Simulation summary

* AgNbO3 (Pbcm): HSE06 calculated band gap Eg 3.16 eV; vs measured: band gap 2.8 eV (polycrystal, UV-vis absorption)
* K2InPuCl8 (P2/m): r2SCAN+rVV10 shifted to the HSE06 gap long-wavelength index of refraction 1.64, high-frequency dielectric constant 2.67, 589 nm refractive index 1.65, Δn (long-wavelength limit) 0.062, birefringence Δn at 589 nm 0.067, Abbe number Vd 49
* C6H4Cl2O2S (P21/c): HSE06 calculated band gap Eg 4.17 eV
* CaFeP2O7 (P-1): r2SCAN+U Fe 3d PDOS per atom integrated over occupied states 6.2, occupied Fe 3d band centre relative to the VBM -3.18 eV, P 3p PDOS per atom integrated over occupied states 1.1, occupied P 3p band centre relative to the VBM -6.72 eV, O 2p PDOS per atom integrated over occupied states 5.1, occupied O 2p band centre relative to the VBM -4.34 eV